Calculated properties

- SrAl2GaSi (I4mm): vdW-DF3-opt2 atomic volume 20 A^3/atom
- Ta2NbRu6Pt3 (C2/m), pressurized to 6 GPa: r2SCAN meta-GGA atomic volume 14 A^3/atom
- MgPbSe2 (Pmn2_1): B3PW91 atomic volume 28 A^3/atom
- SmYO2Br2 (Imma): SevenNet-0 (machine-learned potential) (remark: doubtful: it relaxed to a cell whose proportions differ from the given one's by over 8%) atomic volume 24 A^3/atom
- PdAl2 (I4/mmm): r2SCAN meta-GGA atomic volume 15 A^3/atom
- CsCl2 (I4/mmm): PET-OMat-S+D3(BJ) (machine-learned potential) atomic volume 38 A^3/atom
- Ca3SeC3 (P-6m2), biaxially strained by +2% in the (0001) plane: DFT (PBEsol) atomic volume 19 A^3/atom
- Li3PTeSe3 (Cm), biaxially strained by -0.75% in the (100) plane: r2SCAN meta-GGA atomic volume 24 A^3/atom
- In2Al2N3P (Cm), +1.5% uniaxial strain along [001]: r2SCAN+D3(BJ)-ATM atomic volume 15 A^3/atom
- RaAuSeF (P4/nmm): HSE06 hybrid DFT atomic volume 24 A^3/atom
- ZrMoSe3Te (P3m1), pressurized to 4 GPa: rVV10 atomic volume 23 A^3/atom
- RbCdAlBr6 (P312): DFT (PBEsol) atomic volume 34 A^3/atom
- AgAlSe2 (P-4m2), +0.75% biaxial strain in the (001) plane: DFT (PBEsol) atomic volume 24 A^3/atom [experimental value: unstrained AgAlSe2 (I-42d): volume 23.83 Å³/atom (diffraction)]
- AlB3N4 (P-4m2), pressurized to 6 GPa: GFN1-xTB (tight binding) atomic volume 7 A^3/atom
- Sn3GeSe8 (C2): WC atomic volume 30 A^3/atom
- germanium diphosphide (Pa-3): r2SCAN meta-GGA atomic volume 18 A^3/atom